DFT results

We ran HSE06 on NiTa8Si3 (P422) and found that its elastic stiffness constant C33 is 408.5 GPa, its elastic stiffness constant C44 is 156.5 GPa, its ν_VRH is 0.247, its aggregate compressional wave velocity VP is 5.514 km s⁻¹, its polycrystalline shear wave velocity is 3.197 km s⁻¹ and its elastic Debye temperature θD is 420.3 K.
We ran HISS+SOC on ordered Cd0.2Zn0.8S0.8Se0.2 (Imm2) (lattice fixed to that of MgZn4S4Se) and found that its calculated minimum direct band gap is 3.176 eV.
When cubic antiperovskite Sr3GeO is calculated with r²SCAN, the mean atomic volume is 26 A^3/atom. When Sr3GeO (Pnma) is measured, the volume is 25.73 Å³/atom (diffraction).
When Nb3V (Fm-3m) is calculated with PBEsol (remark: without LO-TO splitting), the ω_max(Γ) is 233 cm^-1.
When ordered Cd0.6Zn0.4Se0.6Te0.4 (Cm) is calculated with r²SCAN, the mean atomic volume is 29 A^3/atom.
We ran SevenNet-0 (machine-learned potential) on Ba2SH2 (P-3m1) and found that its mean atomic volume is 26 A^3/atom.
When MgVCl6 (R-3) (on the lattice of MgCrCl6) is calculated with PBEsol, the density of electronic states g(E) within roughly 0.2 eV on either side of the Fermi level is 0.645 states/eV per atom, the spin polarization P close to the Fermi level is 100 % and the largest local spin magnetic moment μ_spin is 1.016 Bohr magnetons.
When AlIn5P6 (P3m1) is calculated with PBEsol, the effective mass of electrons is 0.08 m0.